DFT results

Crystal; Space group; Case; Functional; Remark; Result; observed
GaInAg2Se4; I-4, tetragonal; -; an optimally tuned hybrid with spin-orbit coupling; -; calculated Eg 1.40 eV; AgGa0.5In0.5Se2 (alloy, I-42d): band gap 1.4 eV (optical transmission edge)
Y3C5; P4/mmm, tetragonal; -; DFT (r2SCAN); -; magnetic moment per atom 0.00 Bohr magnetons per atom; -
ordered GeSe0.5S0.5; P21/m, monoclinic; -; r2SCAN+D4; -; "energy of exfoliation 27.1 meV Å⁻²; exfoliation energy E_exf (dispersion term omitted) 13.31 meV Å⁻²"; -
pyrochlore Zr2Dy2O7; -; -; DFT (r2SCAN); with most of the surface rearranged; "elongation ratio of the Wulff shape 1; flatness of the equilibrium crystal shape 1; area fraction of the dominant facet family in the Wulff shape 86 %; surface energy weighted by Wulff facet area fractions 1.17 J/m2; nanoparticle formation energy (size 5 nm) -3.676 eV/atom; sphericity of the Wulff shape 0.93"; -
IrOs3; Fm-3m, cubic; -; DFT (r2SCAN); -; "ρ 21.73 g/cm^3; E_compound − E_competing phases 879 meV atom⁻¹; cohesion energy 7.00 eV/atom; DOS(EF) 1.36 per eV per atom"; -
NbHf3O; Pm-3m, cubic; -; r2SCAN+rVV10; -; magnetic moment per atom 0.00 Bohr magnetons per atom; -
Aurivillius-phase SrBi2Ta2O9; Cmc21; -; hybrid DFT (HSE06); -; magnetic moment per atom 0.00 Bohr magnetons per atom; -
LuNaTe2; R-3m, rhombohedral; -; hybrid DFT (HSE06); -; ΔEf -1.47 eV/atom; -
Ti3GeN2; P63/mmc; (10-10) surface; DFT (r2SCAN); -; r²SCAN ΔE_ads(O) -1.073 eV; -
ordered InAs0.75P0.25; P-43m, cubic; magnesium at an interstitial site (Mg_{i}); a hydrogen-like model (on r2SCAN+rVV10's band mass); a hydrogen-like estimate; "depth of the donor charge transition level from the CBM 0.00 eV; trap depth of the deepest defect level, relative to the nearest band edge 0.02 eV"; -
Nb2Ni5Te6; P-1; -; r2SCAN+rVV10; -; ΔEf -0.37 eV/atom; -
Bi16Ba8O47S; Cm, monoclinic; -; DFT (r2SCAN); -; ΔEf -1.47 eV/atom; -
CdBeTe2; Pna21; -; a fit to the RPA's screening (on r2SCAN's bands); -; screening wave vector 1.18 Å⁻¹; -
Na2Si2O5; Pbcn; -; DFT (r2SCAN); -; hole polaron hopping barrier 0.42 eV; -
Au4K3; Immm, orthorhombic; -; DFT (r2SCAN); -; average volume per atom 30.6 Å^3/atom; -
V3NbSe8; P-6m2, hexagonal; -; r2SCAN+rVV10; the magnetic order is undecided; magnetic moment per atom 0.16 Bohr magnetons per atom; -
Cu13Si2(031) surface; P-1, triclinic; -; DFT (r2SCAN); -; γ_surf 1.36 J/m2; -
InWO4; Cmmm; -; r2SCAN+rVV10; -; "G 90 GPa; E-modulus 238 GPa"; -
Sc6Te2Se; C2/m, monoclinic; -; r2SCAN+rVV10; -; "G 45 GPa; E-modulus 112 GPa"; -
LiRbS; P4/nmm, tetragonal; -; DFT (r2SCAN); -; calculated Eg 3.42 eV; -
Sc3Te; Cmcm; -; r2SCAN+rVV10, with faces that a learned potential relaxed and DFT didn't; -; nanoparticle formation energy ΔEf at a size of 5 nm, using slab models relaxed only with a machine-learned interatomic potential -0.468 eV/atom; -
Sc2GeO5; C2/c, monoclinic; -; DD-r2SCANH with spin-orbit coupling; -; calculated Eg 7.32 eV; -
RbInSb; C2/m; -; r2SCAN+rVV10; -; K0 24 GPa; -
SmRbS2; R-3m, rhombohedral; -; r2SCAN+rVV10; -; K0 47 GPa; -